First-principles data

With DFT (PBE), we obtain for Ge₃Si₃N₈ [Imm2] (-3% strain applied along the [100] axis) a volume of 9.1 Å³ per atom.
With PET-OMAD-S (machine-learned potential), we obtain for LaCuOSe [P4/nmm] a volume of 17.5 Å³ per atom. In the lab, it shows a volume of 18.19 Å³/atom (diffraction).
With PET-MAD-S 1.6 (machine-learned potential), we obtain for 4H-ZnS (biaxial ε_∥ = +0.8%, (0001) plane) a volume of 19.8 Å³ per atom. Experimentally, unstrained ZnS (4-layer polytype, P63mc) has a volume of 19.81 Å³/atom (diffraction).
Calculations on Al₂NP [P3m1] (biaxial ε_∥ = -1.2%, (0001) plane) with DFT (PBE) yield a volume of 15.2 Å³ per atom.
With DFT (PBEsol), we obtain for HgZn₃S₄ [P4̄m2] a volume of 20.6 Å³ per atom.
Calculations on Hf₂WMo₃N₆ [P3m1] with r2SCAN meta-GGA yield a volume of 10.6 Å³ per atom.
With DFT (PBE), we obtain for tetragonal La₂CoO₄ [I4/mmm] a volume of 13.4 Å³ per atom. In the lab, La2CoO4 (Cmce) shows a volume of 13.50 Å³/atom (diffraction).
With DFT (PBE), we obtain for otavite (CdCO₃) [R3̄c] (biaxial ε_∥ = -3.6%, (101̄0) plane) a volume of 11.6 Å³ per atom. As measured, unstrained CdCO3 (R-3c) has a volume of 11.39 Å³/atom (diffraction).
With PET-OMAD-S+D3(BJ) (machine-learned potential), we obtain for MoSSe [P63mc] a volume of 17.4 Å³ per atom.
With r2SCAN meta-GGA, we obtain for AlIn₃PSb₃ [R3m] a volume of 31.1 Å³ per atom.
Calculations on SrAl2TiO6 [P4/mmm] with PET-OMAD-S (machine-learned potential) yield a volume of 9.8 Å³ per atom.
With PBE+D3(BJ), we obtain for Ti₂VMoS₈ [P3m1] a volume of 17.6 Å³ per atom.
Calculations on CdSnSSe [Amm2] (under 6 GPa) with PET-OMat-S (machine-learned potential) yield a volume of 22.1 Å³ per atom.
With WC, we obtain for SiSn [F4̄3m] a volume of 26.9 Å³ per atom.
Calculations on CsCl-type LaHg [Pm-3m] with r2SCAN meta-GGA yield a volume of 29.6 Å³ per atom. Experimentally, LaHg (Pm-3m) has a volume of 28.85 Å³/atom (diffraction).
Calculations on HfZrTi2O8 [I-4] with SevenNet-0+D3(BJ) (machine-learned potential) yield a volume of 10.7 Å³ per atom.
With SevenNet-0 (machine-learned potential), we obtain for SbS2F [P42/mmc] a volume of 28.7 Å³ per atom.
Calculations on Ti₃SiO₈ [C2/m] with MACE-MPA-0 (machine-learned potential) yield a volume of 9.9 Å³ per atom.
Calculations on TaTi2Ni2Si3 [Pm] with DFT (PBEsol) yield a volume of 13.7 Å³ per atom.
With DFT (PBE), we obtain for Zr₃TiO₆S₂ [Pm] a volume of 14.7 Å³ per atom.
With DFT (PBEsol), we obtain for TiNbO₄ [P4̄m2] a volume of 10.1 Å³ per atom.
With GFN1-xTB (tight binding), we obtain for Ga₃AlN₄ [P3m1] (biaxial ε_∥ = +0.5%, (0001) plane) a volume of 12.9 Å³ per atom.
With DFT (PBE), we obtain for FePd [P6₃/mmc] a volume of 14.0 Å³ per atom.
With MACE-MPA-0 (machine-learned potential), we obtain for ScTaO₄ [P4̄m2] a volume of 10.8 Å³ per atom.